* GeSiO4 (C2): HSE06@PBE calculated lowest direct band-gap energy E_dir 6.315 eV
* anhydrous magnesium chloride (P4₂/mnm, No. 136): HSE06@PBE calculated lowest direct band-gap energy E_dir 6.175 eV; vs measured: MgCl2 (R-3m): band gap 9.2 eV
* PdAgNaH₄ (I4̄m2, No. 119): HSE06@PBE calculated lowest direct band-gap energy E_dir 1.994 eV
* PdK₂C₂ (P3̄m1, No. 164), +2.4% strain along [0001], no Poisson relaxation: HSE06 hybrid DFT calculated lowest direct band-gap energy E_dir 2.430 eV; vs measured: unstrained PdK2C2 (P-3m1): smallest direct gap 2.55 eV (powder, diffuse reflectance)
* MoZrNa₂O₆ (R3, No. 146): GGA-PBEsol calculated lowest direct band-gap energy E_dir 2.037 eV
* tetragonal bismuth(III) oxychloride, +2% [001] uniaxial strain: r²SCAN+D4 calculated lowest direct band-gap energy E_dir 3.491 eV; vs measured: unstrained BiOCl (P4/nmm): smallest direct gap 3.5 eV (298 K, optical absorption)
* Zn₃CdMg₂O₆ (R3, No. 146): HSE03 calculated lowest direct band-gap energy E_dir 2.710 eV
* diantimony trisulfide (R3̄m, No. 166), under biaxial strain of -0.5% in the (0001) plane: r²SCAN+D3(BJ) calculated lowest direct band-gap energy E_dir 0.382 eV; vs measured: unstrained Sb2S3 (Pnma): smallest direct gap 1.72 eV (single crystal, optical absorption)